AgCu2AsS4 [Pmn21]
functional: r²SCAN
bulk modulus: 73 GPa

Bi [Fm-3m, cubic], without spin polarization
functional: r²SCAN
volume: 31.3 Å³ per atom
experiment: Bi (R-3m): volume = 35.38 Å³/atom (diffraction)

HfCa3Si2O9 [P2_1/c, monoclinic]
functional: r²SCAN
magnetic moment: 0.00 μB per atom

Sc3SbN2 [P6_3/mmc, hexagonal]
functional: r²SCAN+rVV10
bulk modulus: 145 GPa

monoclinic TaLaO4, F interstitial
functional: the study of a defect (r²SCAN, against HSE06's band edges)
interstitial's formation energy in mid-gap, from its element: -1.87 eV

Mo2V3B6 [Cmmm, orthorhombic]
functional: r²SCAN
formation energy: -0.73 eV per atom

CaAl2O4 [P21/c]
functional: r²SCAN+rVV10
shear modulus: 50 GPa
Young's modulus: 127 GPa

Ti4Fe3CaO12 [Im-3, cubic], gap: HSE06, wavelength: 589, thickness: 500
functional: an independent-particle absorption spectrum (r²SCAN+U, shifted to HSE06's gap)
calculated height of the onset of absorption above the band gap: 0.32 eV
refractive index at 589 nm: 2.66
birefringence at 589 nm: 0.000